compound, space group, case, experiment, method, remark, result
SmMn2Si2, I4/mmm, "Sb substituting for Si, 1 in 10", -, DFT-PBEsol, -, total spin magnetic moment of the cell 44.96 μ_B; maximum spin magnetic moment on a single atom 5.383 μ_B
(112̄0)-oriented AlB2-type scandium diboride surface, -, film 6.3 angstroms in thickness, -, AM05, doubtful: it includes the strain energy of another functional's geometry, surface energy 3.5 J/m²
(110)-oriented AgLi₃ surface, "Fm3̄m, No. 225", film 6.8 angstroms in thickness, -, AM05, -, work function Φ 3.0 eV
WCuAl4, Cmme, "(110) surface, 4.5 Å film", -, DFT-PBEsol, -, work function Φ 4.4 eV
F₄GaNa, "Cmcm, No. 63", -, -, PET-MAD-S 1.6 (machine-learned potential), -, heat of formation -3.0 eV/atom
(100)-oriented PbFCl-type yttrium oxychloride surface, -, film 7.8 angstroms in thickness, -, DFT-PBE, -, average nearest-neighbor distance 2.409 angstrom; height difference between the highest and lowest nuclei in the film 6.094 angstrom; minimum interatomic distance 2.157 angstrom
cubic SrTiO3, Pm-3m, "Mg substituting for Sr, 1 in 8", -, BLYP, doubtful: it includes the strain energy of another functional's geometry, energy of substitution 3.1 eV
NaSn₂, "C2/m, No. 12", "Ge incorporated on the Sn sublattice (GeSn) (site 2 of 5), on 1 of 16 sublattice sites", -, DFT-PBEsol, -, energy of substitution 0.2 eV
WSiC2, R3m, -, -, PET-OMat-S (machine-learned potential), -, Voigt–Reuss–Hill shear modulus 84.60 GPa; Young's modulus (Voigt–Reuss–Hill average) 224.7 GPa; elastic stiffness constant C11 354.6 GPa; elastic stiffness constant C12 182.3 GPa; elastic stiffness constant C13 102.1 GPa; elastic stiffness constant C33 479.4 GPa
MgO₆Zn₅, "R3, No. 146", "neutral Zn-site vacancy (VZn) (site 2 of 3), 24-atom supercell, elemental reference states", -, MACE-MPA-0 (machine-learned potential), -, formation energy 4.8 eV
PtSSe, "C2/m, No. 12", "freestanding sheet, 3L", -, rev-vdW-DF2, -, cleavage energy 0.4 J/m²
Cd₂MgTe₄Zn, "I4̄, No. 82", -, -, DFT-PBE, -, lattice constant a 6.514 angstrom; c lattice constant 12.86 angstrom
InGa5P6, P1, "neutral P vacancy (site 3 of 6), 24-atom cell", -, DFT-HSE06, doubtful, total spin magnetic moment of the cell 0.000 μ_B; maximum spin magnetic moment on a single atom 0.000 μ_B
Cd₂HgS₃, "Cmc2₁, No. 36", -, -, PET-OMat-S (machine-learned potential), -, energy relative to the composition-weighted average of CdS and HgS in their P63mc forms 2.149 meV/atom
TiN (titanium nitride), "I4/mmm, No. 139", "neutral N-site vacancy (VN), in-plane strain: +0.75% biaxial, plane: (001), cell size: 54 atoms, μ_Ti at the Ti-rich limit", -, PET-OMAD-S (machine-learned potential), -, formation energy -1.2 eV
AsGa₂InP₂, "P3m1, No. 156", "S incorporated on the P sublattice (SP) (next to 4 Ga), on 1 of 8 sublattice sites", -, DFT-PBEsol, -, calculated largest Eg near the Fermi energy 0.325 eV; calculated electronic gap between occupied and empty levels 0.000 eV
(0001)-oriented hexagonal zinc metatitanate surface, -, film 18.8 angstroms in thickness, -, DFT-PBE, -, average nearest-neighbor distance 1.909 angstrom; height difference between the highest and lowest nuclei in the film 16.83 angstrom; minimum interatomic distance 1.865 angstrom
HfO₄V, -, "thin (010)-oriented layer, film thickness ca. 13 Å, Miller indices {110} referred to the underlying tetragonal lattice", -, DFT-PBEsol, -, work function Φ 5.1 eV
CSi₃, "P4̄m2, No. 115", "P incorporated on the Si sublattice (PSi) (next to 4 Si), +1.2% equibiaxial strain parallel to (001), P doping level 3.33%", -, GFN1-xTB (tight binding), -, DOS within ~0.4 eV of EF 0.112 states/eV per atom
(110)-oriented rock-salt indium monotelluride surface, -, film 13.1 angstroms in thickness, -, revPBE+D3(BJ), doubtful, DOS within ~0.2 eV of EF 0.480 states/eV per atom
(110)-oriented CoMn₂Ni surface, "P4/mmm, No. 123", film 6.1 angstroms in thickness, -, PW91, -, magnetic moment 2.1 μB per atom
Ge₃SSb₆Se₂Te₉, -, freestanding sheet, -, revTPSS, -, calculated E_gap 0.2 eV
alpha-tantalum hemicarbide, -, "P incorporated on the C sublattice (PC), on 1 of 9 sublattice sites", -, DFT-PBEsol, -, DOS within ~0.4 eV of EF 0.328 states/eV per atom
WSeS (tungsten sulfoselenide), "P3̄m1, No. 164", "freestanding sheet, 1 ML", -, PBE+D3(BJ), doubtful, E_vac − E_VBM 5.0 eV
ReRuTi₂, "Fm3̄m, No. 225", -, -, DFT-PBE, -, DOS within ~0.4 eV of EF 0.650 states/eV per atom
In₆SSe₅, "Cm, No. 8", -, -, r²SCAN+D3(BJ), -, hole effective mass mh* harmonically averaged over directions 0.239 m_0
As₃Ga₃InP, "Pm, No. 6", -, -, DFT (LDA), -, lattice constant a 6.944 angstrom; cell length b 3.997 angstrom; c lattice constant 6.956 angstrom; calculated density 5.290 g/cm^3; average nearest-neighbor distance 2.414 angstrom; mean In–neighbor distance (4 nearest neighbors) 2.539 angstrom
(010)-oriented GeO₄Sn surface, "Cmmm, No. 65", film 13.3 angstroms in thickness, -, PBE+D3, -, surface energy 1.2 J/m²
Pb2SnSe2Te, Imm2, "(100) surface, 6.5 Å film", -, DFT-PBEsol, -, average nearest-neighbor distance 2.919 angstrom; height difference between the highest and lowest nuclei in the film 4.327 angstrom; minimum interatomic distance 2.755 angstrom
V3Cr, Fm-3m, -, -, r²SCAN+rVV10, -, DOS within ~0.4 eV of EF 1.355 states/eV per atom
BeCuIrLi, "F4̄3m, No. 216", "Zn incorporated on the Cu sublattice (ZnCu), on 1 of 8 sublattice sites", -, DFT-r2SCAN, -, DOS within ~0.4 eV of EF 0.233 states/eV per atom
SnS2, I-42d, "(110) surface, 13.0 Å film", "bulk SnS2 (P-3m1): band gap = 2.28 eV (single crystal, XPS and inverse photoemission)", HSE06@PBE, -, calculated E_gap 2.5 eV